First-principles data

## TiTa2Mo4 (C2/m)
vdW-DF2 results
computed band gap: 0.00 eV

## AlGa4PAs4 (R3m)
GFN1-xTB (tight binding) results
volume: 23.2 Å³/atom

## C6H18N8O6S2 (P-1), -3.6% biaxial strain in the (001) plane, other dimensions held
HSE06+D3 results
computed band gap: 4.15 eV

## Zr2V2C3 (R3m)
DFT (PBEsol) results
density of states within about 0.2 eV of the Fermi level: 0.547 states/eV per atom

## YSc2InN4 (Cm)
optB88-vdW results
hole mass (harmonic mean over directions): 0.614 m_e

## Cd2SnO4 (Pbam)
PBEsol+D3 results
computed band gap: 0.46 eV

## LiMnBi (P4/nmm)
MACE-MPA-0 (machine-learned potential) results
remark: not the ground state
lowest optical phonon at the zone centre (negative if imaginary): 22.37 cm⁻¹

## V2Ni3Pd3 (Fmmm), on the lattice of V2Pd3Au3
r²SCAN+rVV10 results
remark: doubtful
density of states within about 0.2 eV of the Fermi level: 1.132 states/eV per atom
spin polarisation near the Fermi level: 83.17 %
largest spin moment on one atom: 2.272 μB

## InBiSi2O7 (C2)
MACE-MPA-0 (machine-learned potential) results
lowest optical phonon at the zone centre (negative if imaginary): 73.10 cm⁻¹

## Rb2Ag2SnSe4 (C222)
revTPSS results
mean electron effective mass: 0.24 m_e

## BaSrCaFeO6 (F-43m)
DFT (PBEsol) results
volume: 13.2 Å³/atom

## HgO (P3221), +0.75% biaxial strain in the (10-10) plane
HSE06+D3 results
volume: 17.4 Å³/atom
observed: unstrained HgO (Imm2): volume = 16.13 Å³/atom (diffraction)

## Mg2MnWO6 (P21/c)
DFT (PBEsol) results
volume: 10.4 Å³/atom

## CS2 (Cmce), at 2 GPa
MS1 results
remark: doubtful
hole mass (harmonic mean over directions): 1.020 m_e

## TaIrP (Pnma)
DFT (r2SCAN) results
formation energy: -0.69 eV/atom

## MoAu5 (P-62m)
PBEsol+SOC results
density of states within about 0.2 eV of the Fermi level: 0.527 states/eV per atom
largest spin moment on one atom: 0.684 μB
largest orbital moment on one atom, in size: 0.010 μB